First-principles data

PBEsol predicts that Tl$_2$SiF$_6$ in Fm-3m has a cell parameter a of 8.413 Å. Experiment gives Tl2SiF6 (Fm-3m) a = 8.6 Å (J1_1 (K2PtCl6 type), diffraction).
MACE-MPA-0 (machine-learned potential) predicts that the (110) facet of Ti$_2$MoAl in Fm-3m (thickness t = 8.9 Å) has a specific surface energy of 1.96 J/m^2.
PBEsol gives a (100)-oriented film of ordered Ba$_{0.8}$Sr$_{0.2}$ (≈11-Å-thick layer, film plane {210} in the underlying cubic frame) a mean density of states in a window of roughly ±0.2 eV centred on E$_F$ of 1.363 states/eV per atom.
PBEsol gives the (10-10) surface of GaAl5N6 in P31m (9.4 Å film) an electron affinity (EA) of 3.10 eV.
PBE gives neutral Ir on the B site (Ir$_\text{B}$) (next to 1 Cu, 4 Ir and 2 Pd) in Ir$_2$PdCuB$_2$ in Cc (calculated in a cell of 24 atoms) an average nearest-neighbor outward relaxation at the defect site of 0.217 Å and a greatest distance moved by any host atom of 0.685 Å.
PBEsol predicts that Li$_3$Co$_2$VO$_6$ in C2/m has a cell parameter a of 14.73 Å, a unit-cell parameter b of 2.831 Å and a lattice parameter c of 4.978 Å.
PBE gives the (100) surface of Ti3TaNi2Al6 in P2/m (13.5 Å film) (remark: doubtful: it includes the strain energy of another functional's geometry) a specific surface energy of 1.60 J/m^2.
PBE+D3(BJ) gives Se substituting for P (next to 4 In) in In3Al3P2Sb4 in P3m1 (1 in 6) (remark: doubtful: it includes the strain energy of another functional's geometry) a substitution energy of -0.03 eV.
PBEsol gives the (100) facet of rutile-type SiO$_2$ (thickness t = 18.9 Å) a theoretical smallest direct gap of 4.552 eV. As measured, bulk SiO2 (P42/mnm) has an optical gap of 8.75 eV (single crystal, 290 K, optical absorption threshold).
LDA predicts that a neutral C vacancy (V$_\text{C}$) in SiC in R3m (biaxially strained by -1% in the (111) plane, cell of 54 atoms) (remark: doubtful: the moment doesn't fit the electron count, so bands are partly filled on this k-mesh) has a total spin magnetic moment of the cell of 1.774 μ_B and a highest spin magnetic moment among all atomic sites of 0.285 μ_B.
rSCAN predicts that BaSrAlNbO$_6$ in I4/mmm (remark: doubtful: it includes the strain energy of another functional's geometry) has a formation energy referenced to the P4/mmm phases of Sr$_2$AlNbO$_6$ and Ba$_2$AlNbO$_6$ of 6.203 meV per atom.
PET-OMat-S (machine-learned potential) predicts that a substitutional Se impurity at the As site (Se$_\text{As}$) in InAlAsBi in R3m (substitution level 1/7) has a substitution energy of -0.42 eV.
PBE predicts that the (001) facet of orthorhombic CaSnO$_3$ (thickness t = 11.2 Å) has a specific surface energy of 1.12 J/m^2.
WC gives the (111) surface of L12 Fe3Pt in Pm-3m (8.5 Å film) a net magnetization of 2.12 μ_B/atom.
PBEsol predicts that the (100) surface of AuCuAl4 in I422 (12.3 Å film) has a mean density of states in a window of roughly ±0.2 eV centred on E$_F$ of 0.376 states/eV per atom.
r2SCAN+D3(BJ)-ATM predicts that the (100) facet of TiAl$_2$ in Cmmm (thickness t = 9.8 Å) has a workfunction of 4.23 eV.